DFT results

| crystal | symmetry | case | functional | remark | result | experiment |
|---|---|---|---|---|---|---|
| Mn2InB2 | Cmmm | - | DFT-PBEsol | - | v$_t$ (polycrystal) 3.262 km s⁻¹; θ$_D$ from the mean sound velocity 501.5 K | - |
| BiInS3 | Cmc21 | - | HSE06+D3(BJ) | - | mean atomic volume 25.6 A^3/atom | - |
| monoclinic PbSi$_5$ | C2/m, monoclinic | (001)-plane biaxial strain: +1.2% | DFT-PBEsol | - | wavenumber of the lowest-lying optical phonon at the Brillouin zone centre (negative if imaginary) 35.97 cm^-1 | - |
| HgMn3STe3 | C2 | - | DFT-PBEsol | - | unit cell dimension a 8.557 Å; unit cell dimension b 12.14 Å; length of lattice vector c 4.241 Å; crystal density 5.880 g/cm³; avg. NN distance r$_{NN}$ 2.514 Å; lattice parameter β (conventional cell) 90.71 deg | - |
| tetragonal La$_4$In$_2$O | I4/mmm, tetragonal | - | HSE03 | - | wavenumber of the lowest-lying optical phonon at the Brillouin zone centre (negative if imaginary) 19.33 cm^-1 | - |
| rhombohedral SrMoO$_4$ (strontium molybdate) | R$\bar{3}$m, rhombohedral | - | DFT-PBEsol | - | calculated band gap 0.93 eV | - |
| triclinic Pt$_2$Te$_2$ClF$_3$ | P1, triclinic | - | rVV10 | - | B$_0$ 27 GPa | - |
| trigonal YCuSe$_2$ | P3m1, trigonal | - | DFT-r2SCAN | - | ΔE$_f$ -1.43 eV/atom | - |
| orthorhombic CoGe$_2$ (cobalt digermanide) | Cmce, orthorhombic | strained +5.4% in shear between [001] and [100] | DFT-r2SCAN | - | wavenumber of the lowest-lying optical phonon at the Brillouin zone centre (negative if imaginary) 111.9 cm^-1 | - |
| cubic PbS (lead sulfide) | F$\bar{4}$3m, cubic | - | DFT-PBEsol | - | mean atomic volume 34.9 A^3/atom | PbS (Fm-3m): volume 26.06 Å³/atom (250 K, diffraction) |
| orthorhombic Ba$_4$AsCl$_5$ | Immm, orthorhombic | - | N12 | - | mean high-frequency relative permittivity 3.705; long-wavelength index of refraction (isotropic average) 1.925 | - |
| trigonal InSiS$_3$ | P$\bar{3}$1m, trigonal | - | rVV10 | - | elastic tensor component C$_{33}$ 37.27 GPa; elastic tensor component C$_{44}$ 6.41 GPa; max. Γ phonon freq. (computed cell) 554.4 cm^-1; Poisson's ratio (Hill) 0.283 | - |
| cubic CoPdNi$_4$ | F$\bar{4}$3m, cubic | - | DFT-PBEsol | - | wavenumber of the lowest-lying optical phonon at the Brillouin zone centre (negative if imaginary) -28.13 cm^-1 | - |
| CsLiCdTeSe | C2221 | - | DFT-PBEsol | - | mean atomic volume 30.2 A^3/atom | - |
| COSe | R3m | - | PBEsol+D3 | doubtful: it relaxed to a cell whose proportions differ from the given one's by over 8% | wavenumber of the lowest-lying optical phonon at the Brillouin zone centre (negative if imaginary) 114.6 cm^-1 | - |
| kesterite-type Cu$_2$ZnGeTe$_4$ | - | under uniaxial strain of +2% in the [100] direction, other dimensions fixed | DFT-r2SCAN | - | avg. NN distance r$_{NN}$ 2.597 Å; shortest Te nearest-neighbour distance 2.571 Å; distance from Te to its farthest first-shell neighbor 2.661 Å | - |
| Cu2ZnI4 | I-42m | - | vdW-DF-cx | - | ΔE$_f$ -0.52 eV/atom | - |
| L12 FePd$_3$ | - | 10 GPa | r2SCAN+rVV10 | - | net spin moment 1.10 Bohr magnetons per atom | FePd3 (Cu3Au type, Pm-3m) at ambient pressure: saturation moment per atom 1.06 μB (300 K) |
| tetragonal MgZn$_4$Te$_5$ | I$\bar{4}$m2, tetragonal | - | DFT-PBEsol | - | ΔE$_f$ -0.48 eV/atom | - |
| trigonal GeS (germanium monosulfide) | P3m1, trigonal | (0001)-plane biaxial strain: -1% | r2SCAN+rVV10 | without LO-TO splitting | ω$_{max}$(Γ) 384 cm^-1 | - |
| CaAlInO4 | P21/m | - | DFT-r2SCAN | - | max. Γ phonon freq. (computed cell) 700.0 cm^-1; ΔE$_{mix}$ vs. P21/m CaAl$_2$O$_4$ and P21/m CaIn$_2$O$_4$ 30.1 meV/atom | - |
| cubic Zr$_6$GaSb | Pm$\bar{3}$, cubic | lattice parameters set to Ta$_6$GaSb values | DFT-PBEsol | - | D(E) averaged from about 0.2 eV below to about 0.2 eV above E$_F$ 1.233 states/eV per atom | - |
| monoclinic Zn$_2$PCl$_2$ | C2/m, monoclinic | - | DFT-PBEsol | - | hole effective mass (harmonic mean over directions) 0.648 m_e; Hill shear modulus 17.88 GPa; Hill-averaged Young's modulus 47.64 GPa; Poisson's ratio (Hill) 0.332; longitudinal wave velocity of the polycrystalline aggregate 4.329 km s⁻¹ | - |
| rhombohedral Na$_2$MnSnI$_6$ | R3, rhombohedral | - | rSCAN | - | maximum local spin moment 4.485 μ_B | - |
| rhombohedral LaPt$_4$Al$_3$ | R$\bar{3}$m, rhombohedral | - | DFT (LDA) | - | ΔE$_f$ -1.09 eV/atom | - |
| Sc2GaAlN4 | C2/m | at 8 GPa | DD-r2SCANH | - | calculated smallest direct gap 2.874 eV | - |
| tetragonal strontium carbide | - | (100)-plane biaxial strain: +1% | DFT-r2SCAN | - | calculated band gap 2.04 eV | - |
| cubic Cs$_2$SiH$_6$ | Fm$\bar{3}$m, cubic | - | RPA@r2SCAN | - | ΔE$_f$ -0.27 eV/atom | - |
| full-Heusler Co$_2$FeAl | - | under uniaxial strain of +1.5% in the [111] direction, other dimensions fixed | EAM (force field) | - | E$_{strained}$ − E$_{unstrained}$ 2.447 meV/atom; uniaxial stress (tension positive) 4.158 GPa | - |
| orthorhombic CuNCO | Cmcm, orthorhombic | - | HSE06+D3(BJ) | - | wavenumber of the lowest-lying optical phonon at the Brillouin zone centre (negative if imaginary) -69.00 cm^-1 | - |
| Sc4Au3In | R-3m | at 3 GPa | DFT-HSE06 | without LO-TO splitting | ω$_{max}$(Γ) 233 cm^-1 | - |
| RbSrH2F | P4/mmm | - | PET-MAD-S 1.6 (machine-learned potential) | - | Hill shear modulus 17.42 GPa; Hill-averaged Young's modulus 42.68 GPa; elastic tensor component C$_{11}$ 52.00 GPa; elastic tensor component C$_{12}$ 3.62 GPa; elastic tensor component C$_{13}$ 7.58 GPa; elastic tensor component C$_{33}$ 105.0 GPa | - |